Simulation summary

When Ga3In5S8 (P3m1, No. 156) is calculated with rev-vdW-DF2, the atomic volume is 24.7 Å3/atom. We ran CHGNet 0.3.0 (machine-learned potential) on In3AlSc2N6 (P1, No. 1) (biaxially strained by +0.75% in the (010) plane) and found that its atomic volume is 14.7 Å3/atom. When niobium(II) oxide (NbO) (Pm-3m, No. 221) is calculated with AM05, the atomic volume is 12.3 Å3/atom. In experiments on it, the volume is 12.44 Å³/atom (diffraction). When MnPbO3 (R3c) is calculated with GGA-PBE (remark: not the ground state), the atomic volume is 11.7 Å3/atom. When Al3Rh (Pm-3m, No. 221) (under uniaxial strain of -2% in the [111] direction) is calculated with revTPSS, the atomic volume is 14.1 Å3/atom. We ran GGA-PBEsol on yttrium(III) nitride (YN) (P6_3/mmc, No. 194) and found that its atomic volume is 16.8 Å3/atom. As measured, YN (Fm-3m) has a volume of 14.50 Å³/atom (diffraction). When Ti2LaBaO6 (Fm-3m, No. 225) is calculated with DFT-LDA, the atomic volume is 11.9 Å3/atom. When Zn3MgO4 (P3m1, No. 156) (biaxially strained by -1% in the (0001) plane) is calculated with PET-OMat-S (machine-learned potential), the atomic volume is 12.2 Å3/atom. When Cu4ClI3 (Cm, No. 8) (pressure: 0.5 GPa) is calculated with GGA-PBE, the atomic volume is 26.1 Å3/atom. When CdSn2Pb3S6 (P4mm, No. 99) (pressure: 0.5 GPa) is calculated with GGA-PBEsol, the atomic volume is 24.0 Å3/atom. We ran GGA-PBEsol on NbZr2Ta3N3 (Cm, No. 8) (biaxially strained by +1.5% in the (001) plane) and found that its atomic volume is 14.1 Å3/atom. When GeTi3O8 (Pmmm, No. 47) is calculated with GGA-PBEsol, the atomic volume is 10.1 Å3/atom. When PtTiSi2 (Pmn2_1, No. 31) (biaxially strained by +1% in the (001) plane) is calculated with GGA-PBE, the atomic volume is 15.7 Å3/atom. When CuCo (P4/nmm, No. 129) is calculated with GGA-PBEsol, the atomic volume is 10.9 Å3/atom. We ran rigid-ion Morse (force field) on Ti2CaBaO6 (Fm-3m, No. 225) and found that its atomic volume is 12.2 Å3/atom. We ran GGA-PBE on tetragonal Nb4N3 and found that its atomic volume is 12.0 Å3/atom.